A neutral molybdenum monovacancy in CrMoSc2 (P4mm) (32-atom supercell) was studied in r2SCAN, where its density of states within about 0.4 eV of the Fermi energy equals 1.011 states/eV per atom.

Ru2Ag3LiO6 (C2/m) was studied in HSE06 (remark: doubtful), where its calculated bandgap equals 1.2 eV. As measured, it has a band gap of 0.1 eV (powder, optical conductivity).

Within PBEsol, a (100)-oriented surface of Al2GaInP4 (I-42m) (11.1 Å slab) is found to have a valence band maximum below the vacuum level of 5.4 eV.

A boron dopant on a silicon site (next to 3 Ge and 1 Si) in Sn3Ge5Si4 (Pm) (6.25% B doping) was studied in r2SCAN, where its density of states within about 0.4 eV of the Fermi energy equals 0.091 states/eV per atom.

Within HSE06, a (110)-oriented surface of MoYBa2O6 (Fm-3m) (8.8 Å slab) is found to have a density of states within about 0.2 eV of the Fermi energy of 0.381 states/eV per atom.

Within PBEsol, a neutral Sb vacancy in GaAl3Sb4 (I-42m) (32-atom cell, from the pure elements) (remark: doubtful) is found to have an E_f of 2.9 eV.

A neutral palladium monovacancy (site 3 of 3) in In2CuPd5 (Pbam) (32-atom supercell) was studied in r2SCAN, where its density of states within about 0.4 eV of the Fermi energy equals 0.337 states/eV per atom.

Within r2SCAN, InSbGeTe4 (R3m) is found to have a calculated width of the largest electronic gap close to E_F of 0.258 eV and a calculated gap between the highest occupied and lowest unoccupied levels of 0.258 eV.

Within r2SCAN, a neutral La interstitial in La2YNi (Pnma) (32-atom cell) is found to have a calculated gap between the highest occupied and lowest unoccupied levels of 0.000 eV.

Within r2SCAN+rVV10, a gallium dopant on a zinc site (site 4 of 4) in Zn2HgTe3 (Pm) (1-in-8 replacement) is found to have a substitution energy of 1.1 eV.

Within r2SCAN, a 2D sheet of BiSnSbTe4 is found to have a lattice constant a of 4.387 Å, a cell length b of 7.616 Å and a geometric thickness (center to center of the outermost atoms) of 11.18 Å.

A (11-20)-oriented surface of Pb4SSe2Te (R3m) (10.8 Å slab) was studied in HSE03, where its valence band maximum below the vacuum level equals 4.8 eV.